| Crystal | Space group | System | Functional | Result | observed |
|---|---|---|---|---|---|
| ordered In$_{0.5}$Al$_{0.5}$N | Cm | -3% uniaxial deformation along [100] | LDA | unit cell dimension a 11.66 Å; cell parameter along the b axis 3.303 Å; unit-cell edge length c 5.705 Å; mass density 5.735 g/cm^3; average nearest-neighbor distance 1.935 Å; minimum distance from In to its nearest neighbors 2.070 Å | - |
| EuZrS2F2 | P4mm | - | PBEsol | unit cell dimension a 3.660 Å; unit-cell edge length c 6.883 Å; mass density 6.220 g/cm^3; average nearest-neighbor distance 2.486 Å | - |
| Ba2ZrS4 | I4/mmm | +0.5% biaxial strain in the (001) plane | PBEsol | unit cell dimension a 4.959 Å; unit-cell edge length c 15.61 Å; mass density 4.274 g/cm^3; average nearest-neighbor distance 2.665 Å; minimum distance from Zr to its nearest neighbors 2.479 Å; distance from Zr to its farthest first-shell neighbor 2.555 Å | unstrained Ba2ZrS4 (I4/mmm): a = 4.854, c = 15.911 Å (single crystal, 100 K, single-crystal X-ray diffraction) |
| Tl$_3$AsSe$_2$S | Cm | -1.6% uniaxial deformation along [001] | PBE | unit cell dimension a 7.846 Å; cell parameter along the b axis 10.07 Å; unit-cell edge length c 6.269 Å; mass density 6.732 g/cm^3; average nearest-neighbor distance 2.646 Å; minimum distance from Tl to its nearest neighbors 3.035 Å | - |
| Mg$_2$TiGeO$_6$ | R3 | +3.6% (0001) biaxial strain | PBEsol | unit cell dimension a 5.197 Å; unit-cell edge length c 13.46 Å; mass density 4.196 g/cm^3; average nearest-neighbor distance 1.938 Å; minimum distance from Ge to its nearest neighbors 1.886 Å; distance from Ge to its farthest first-shell neighbor 2.017 Å | - |
| SrIn$_2$SbP | P6$_3$mc | +1.5% uniaxial deformation along [0001] | PBE | unit cell dimension a 4.371 Å; unit-cell edge length c 18.90 Å; mass density 4.993 g/cm^3; average nearest-neighbor distance 2.870 Å; minimum distance from Sb to its nearest neighbors 2.848 Å; distance from Sb to its farthest first-shell neighbor 2.848 Å | - |
| NbW$_2$Mo$_3$S$_6$Se$_6$ | P$\bar{6}$2m | +1.5% uniaxial deformation along [0001] | rev-vdW-DF2 | unit cell dimension a 5.651 Å; unit-cell edge length c 12.72 Å; mass density 6.677 g/cm^3; average nearest-neighbor distance 2.482 Å; minimum distance from W to its nearest neighbors 2.425 Å; distance from W to its farthest first-shell neighbor 2.425 Å | - |
| Ca | Im$\bar{3}$m | - | r2SCAN | unit cell dimension a 4.430 Å; mass density 1.532 g/cm^3; average nearest-neighbor distance 3.836 Å | a = 4.48 Å (β, bcc, above 443 C), density = 1.52 g/cm³ (bcc, 753 K) |
| Li$_4$Mg | C2/m | -1.5% (001) biaxial strain | PBEsol | unit cell dimension a 13.76 Å; cell parameter along the b axis 4.857 Å; unit-cell edge length c 3.005 Å; mass density 0.877 g/cm^3; average nearest-neighbor distance 2.844 Å; minimum distance from Li to its nearest neighbors 2.757 Å | - |
| Mo3VS7Se | Cm | at 2 GPa | PBE+D3(BJ) | unit cell dimension a 24.07 Å; cell parameter along the b axis 3.145 Å; unit-cell edge length c 5.448 Å; mass density 5.309 g/cm^3; average nearest-neighbor distance 2.375 Å; minimum distance from Se to its nearest neighbors 2.457 Å | - |
| Ta2WCN2 | No. 38 | - | PBEsol | unit cell dimension a 2.855 Å; cell parameter along the b axis 8.783 Å; unit-cell edge length c 5.059 Å; mass density 15.33 g/cm^3; average nearest-neighbor distance 2.199 Å; minimum distance from N to its nearest neighbors 2.204 Å | - |
| ordered In$_{0.75}$Al$_{0.25}$As | R3m | -0.75% (0001) biaxial strain | PBE | unit cell dimension a 4.262 Å; unit-cell edge length c 42.30 Å; mass density 5.024 g/cm^3; average nearest-neighbor distance 2.590 Å; minimum distance from As to its nearest neighbors 2.477 Å; distance from As to its farthest first-shell neighbor 2.687 Å | - |